Computed values

[BEEF-vdW] monoclinic AuSe (gold selenide) (space group C2/m): a = 9.098 Å, lattice constant b = 3.770 Å, length of lattice vector c = 6.507 Å, crystallographic angle β = 104.23 degrees [measured: a = 8.355, b = 3.663, c = 6.262 Å (X-ray diffraction, on the paper's own axes)]
[SCAN] hexagonal Ce₃Ga₃Ge₂O₁₀S₃ (space group P6̄2c): a = 10.113 Å, length of lattice vector c = 7.377 Å
[r2SCAN+rVV10] 2H-AlN: a = 3.103 Å, length of lattice vector c = 4.972 Å [measured: a = 3.112, c = 4.981 Å (wurtzite)]
[AM05] 1:2 ordered perovskite Ba₃MgTa₂O₉: a = 5.764 Å, length of lattice vector c = 7.083 Å [measured: a = 5.774, c = 7.094 Å (diffraction)]
[r2SCAN] chalcopyrite CdSiAs2 (space group I-42d): a = 5.918 Å, length of lattice vector c = 10.937 Å [measured: a = 5.884, c = 10.882 Å (chalcopyrite, 298 K)]
[vdW-DF2] alpha-BaZn₂As₂: a = 10.530 Å, lattice constant b = 4.417 Å, length of lattice vector c = 11.365 Å [measured: a = 10.01, b = 4.246, c = 10.91 Å (diffraction, on the paper's own axes)]
[rVV10] cubic ScNi intermetallic (space group Pm3̄m): a = 3.173 Å [measured: a = 3.171 Å (polycrystal, X-ray diffraction)]
[r2SCAN+D4] orthorhombic CsBi₃Se₅ (cesium bismuth selenide) (space group Pnma): a = 22.744 Å, lattice constant b = 4.161 Å, length of lattice vector c = 12.444 Å [measured: a = 22.74, b = 4.171, c = 12.472 Å (293 K, diffraction, on the paper's own axes)]